Calculated properties

r2SCAN+rVV10 gives tin replacing indium (Sn(In)) in InZnAg₅ (P4/mmm) (1 of 4 replaced) a substitution energy of 0.27 eV.
r2SCAN gives Sn₄Cu(100) surface (P4/nbm) (12.6 Å slab) (remark: doubtful: the cells may differ in a second way, such as a distortion that only some of them made, so their differences needn't come from the stated change) a D(E) averaged from about 0.2 eV below to about 0.2 eV above E_F of 0.399 states/eV per atom.
PBEsol+DMFT predicts that NiAgRb₂F₆(110) surface (Fm-3m) (11.9 Å slab) has a maximum PM-phase persistent d-shell moment of 1.808 μB and a largest instantaneous d-shell magnetic moment of 1.877 μB.
LDA gives a neutral Li vacancy in a sheet of LiSnBr3 (20-atom cell, from the pure elements) (remark: doubtful: it includes the strain energy of another functional's geometry) an E_form of 3.33 eV.
PBEsol gives Cu₂LiKCl₄(100) surface (I222) (12.7 Å slab) an E_surf of 0.35 J m-2.
PET-MAD-S 1.6 (machine-learned potential) gives SnGaAu₄Sb₂(100) surface (I4/mmm) (8.4 Å slab) an E_surf of 0.36 J m-2.
PBEsol predicts that AlCu₅Co₂ (R-3m) has a bulk modulus K of 168 GPa.
PBEsol predicts that Na2ZnSnS4 (I-42m) has an E_form of -0.79 eV atom⁻¹.
HSE06 gives Ag₂LiCl₃ (I4/mmm) a calculated bandgap energy of 2.73 eV.
PET-OMat-S (machine-learned potential) predicts that PdPtFe₂ (P4/mmm) (remark: without LO-TO splitting) has an ω_max(Γ) of 287 cm^-1.
LDA gives In₂PAs(100) surface (Pmn2₁) (10.6 Å slab) a valence band maximum below the vacuum level of 5.11 eV.
r2SCAN gives CoAg7 (Fmmm) a D(E) averaged from about 0.4 eV below to about 0.4 eV above E_F of 0.292 states/eV per atom, a DOS spin polarization near E_F of -10.75 % and a largest local spin magnetic moment μ_spin of 1.991 μB.
r2SCAN+rVV10 gives Hf6MnZn5 (Immm) a D(E) averaged from about 0.4 eV below to about 0.4 eV above E_F of 0.423 states/eV per atom.
LDA predicts that Ge substituting for O (2-fold site) in ZnMoO4 (P2/c) (12.5% Ge) has a M_tot per cell of 1.983 μB and a largest local spin magnetic moment μ_spin of 1.293 μB.
r2SCAN gives CrMoWC₃ (Amm2) a D(E) averaged from about 0.4 eV below to about 0.4 eV above E_F of 0.241 states/eV per atom, a modulus of rigidity (Hill average) of 259.1 GPa, a Young's modulus E in the Hill approximation of 628.9 GPa, a Poisson's ratio (Voigt–Reuss–Hill average) of 0.214, a polycrystalline longitudinal sound velocity of 8.239 km/s and a shear sound speed (polycrystalline) of 4.971 km/s.
In experiments on SrWO4 (I41/a), the formation enthalpy is -1639 kJ/mol (298 K, Barin's thermochemical tables). r2SCAN gives strontium tungstate (P2/c) (remark: doubtful: it includes the strain energy of another functional's geometry) an E_form of -2.83 eV atom⁻¹.